compound	space group	system	functional	calculated band-gap energy [eV]	experimental value
WCoP<sub>2</sub>	P6<sub>3</sub>/mmc	(11-20) face, d<sub>slab</sub> = 4.9 Å	DFT (PBEsol)	0.00	-
NpI<sub>3</sub>	Cmcm	freestanding sheet, 1L	HISS	3.18	-
LaH<sub>2</sub>Cl	R-3m	freestanding sheet, 3 layers thick	TASK	3.35	-
InZnAsTe	R3m	-	HSEsol+SOC	0.63	-
Mg12S10TeSe	C2	-	optB88-vdW	2.65	-
LaZnAl	C2/m	-	hybrid DFT (HSE06)	0.00	-
MgPt2Al	I4/mmm	-	r²SCAN+rVV10	0.00	-
La4AgAl	P4/mmm	(101) surface, 10.9 Å film	hybrid DFT (HSE06)	0.00	-
Ca<sub>3</sub>N<sub>2</sub>	P-3m1	(11-20) face, d<sub>slab</sub> = 11.5 Å	hybrid DFT (HSE06)	1.44	bulk Ca3N2 (α, anti-bixbyite, Ia-3): band gap = 1.55 eV
Nb<sub>3</sub>Ti<sub>3</sub>Zr	-	slab model of the (001) surface, slab thickness of about 15 Å, surface indexed in the ordered cell	HSE12s	0.00	-
HgCdMgS<sub>3</sub>	-	slab model of the (010) surface, ~8 Å thick ({100} of the parent tetragonal lattice), outermost S replaced by Te	HISS	1.83	-
RhIrW<sub>2</sub>	P4/mmm	-	DFT (PBEsol)	0.00	-
In<sub>3</sub>MgSr	I-4m2	-	optB86b-vdW	0.00	-
SnMg<sub>4</sub>Sb	P4/mmm	(101) face, d<sub>slab</sub> = 15.7 Å	DFT-LDA	0.00	-
Mo<sub>2</sub>Se<sub>3</sub>Te	Pm	freestanding sheet, 2 layers thick	DFT-LDA	0.00	Mo2Se3Te (alloy, P63/mmc): optical gap = 1.42 eV (1 layer, photoluminescence peak)
RuNi2Al3	P4/mmm	(101) surface, 8.4 Å film	hybrid DFT (HSE06)	0.00	-